First-principles data

Pb5CdTe6 (C2/m), +4.5% uniaxial strain along [010], other dimensions held by PBE → calculated band gap 0.67 eV
YNbO4 (P21) by r²SCAN → effective mass of electrons 1.97 m0
CaGe2 (P-3m1) by PBE → volume per atom 23.6 Å^3/atom
θ-Al2O3, at 7.5 GPa by PBEsol → volume per atom 9.2 Å^3/atom [measured: Al2O3 (C2/m) at ambient pressure: volume 9.37 Å³/atom (diffraction)]
CoWP (Pnma), +3% biaxial strain in the (001) plane, other dimensions held by WC → DOS within ~0.4 eV of EF 0.638 states/eV per atom, strain-induced change in total energy 40.04 meV atom⁻¹, average of the two in-plane principal stresses (tension taken as positive) 16.43 GPa
Zn7S4Se3 (R3m), R3m order with 14% unlike pairs by Stillinger-Weber (force field) → volume per atom 21.1 Å^3/atom
Li6SiWS8 (P-42m) by PBE → volume per atom 27.3 Å^3/atom
ordered Ta1.5Nb1.5Si2 (Amm2) by PBEsol → calculated band gap 0.00 eV
Li6CSe (P-6m2), at 6 GPa by SevenNet-l3i5 (machine-learned potential) → volume per atom 12.4 Å^3/atom
defect chalcopyrite HgGa2S4 (I-4) by PBE → ρ_calc 4.641 g/cm3, average nearest-neighbor distance 2.366 Å, a 5.662 Å, cell parameter along the c axis 10.46 Å, average of the 4 shortest interatomic distances from the Hg site 2.591 Å [measured: density 5 g/cm³ (defect chalcopyrite), a = 5.507, c = 10.23 Å (defect chalcopyrite, 298 K)]
FeCoSi4 (R-3m), -2.4% biaxial strain in the (0001) plane by PBEsol (remark: doubtful) → strain-induced change in total energy 11.17 meV atom⁻¹
wurtzite BP (P63mc), +1% biaxial strain in the (0001) plane, other dimensions held by PET-OMat-S (machine-learned potential) → frequency of the lowest Γ-point optical mode (negative values denote imaginary frequencies) 219.6 cm-1
Rb3NbO8 (I-42m) by revTPSS → E_f -1.35 eV atom⁻¹
WSSe (Cm), +1.6% biaxial strain in the (100) plane, other dimensions held by PBE+D3(BJ) → hole effective mass (harmonic mean over directions) 0.697 m0, strain-induced change in total energy 7.476 meV atom⁻¹, average of the two in-plane principal stresses (tension taken as positive) 4.014 GPa
KO3Cl (R3m), on the lattice of KO3Br by r²SCAN → hole effective mass (harmonic mean over directions) 5.168 m0
A15 V3Ga (Pm-3n), no spin by WC (remark: doubtful: it includes the strain energy of another functional's geometry) → total energy referenced to the ferromagnetically initialised calculation 1.34 meV per V atom